Computed values

- Mn$_{2}$Ru$_{3}$ [#71], (001) face, 13.3 Å film: GGA-PBE (remark: not the ground state) net spin moment 0.60 μB/atom
- rhombohedral germanium selenide, (11$\bar{2}$0) face, 21.5 Å film: LDA EA 4.48 eV [measured: GeSe (Pnma): electron affinity 4.27 eV (ionisation energy less the band gap)]